{"compound": "rhombohedral antimony tritelluride", "method": "r2SCAN+rVV10", "linear pressure coefficient of Eg [meV/GPa]": -146, "calculated dE_g/d ln V [eV]": 4.13, "calculated direct band gap deformation potential ∂Eg,dir/∂ln V [eV]": 4.13, "bulk modulus [GPa]": 28.3, "expt.": "bulk modulus = 40 GPa (equation of state with B' = 4.0)"}